Calculated properties

Compound  Symmetry  System  Functional  Remark  Calculated band-gap energy [eV]  expt.
BeCsAs  P4/nmm  -  evGW0@r2SCAN  -  1.39  -
Mo$_2$SSe$_3$  P$\bar{3}$m1  -  SOGGA11  -  0.00  -
CuSrSF  P4/nmm  -  HSE  -  2.90  band gap = 3.1 eV
AlZr$_2$Ag  P4/mmm  -  HSE  -  0.00  -
NiPdCaP$_2$  I$\bar{4}$m2  uniaxially strained by +3.6% along [001], zero transverse strain  GGA-PBEsol  -  0.00  -
CuPt-ordered GaInP$_2$  R3m  (10$\bar{1}$0)-plane biaxial strain: +2%  GGA-PBEsol  -  0.40  unstrained Ga0.5In0.5P (CuPt-ordered, R3m): band gap = 1.85 eV (298 K, ordered alloy, smallest gap observed)
Hg$_4$Se$_3$Te  Cm  -  optB88-vdW  -  0.00  -
Cu4S3O  I-42m  at 7.5 GPa  TPSS  -  0.00  -
Cd2SeTe  R-3m  -  GGA-PBEsol  -  0.00  -
RbSiH$_2$  C2  (100)-plane biaxial strain: +2%  r2SCAN+D3(BJ)-ATM  -  2.48  -
Mo2Ru3Ag2Rh  Amm2  -  WC  -  0.00  -
HfZr2MoN4  P3m1  -  N12  -  0.00  -
FeLaCa$_2$O$_6$  Fm$\bar{3}$m  -  GW (G0W0 from r2SCAN)  not the ground state  2.18  -
Sn$_2$Pb$_3$Se$_5$  Immm  -  HSE  -  0.28  -
AlGa$_2$BSb$_4$  P$\bar{4}$2m  -  HSEsol  -  0.52  -
LiAu$_3$Y$_4$  P4/mmm  -  HSE12s  -  0.00  -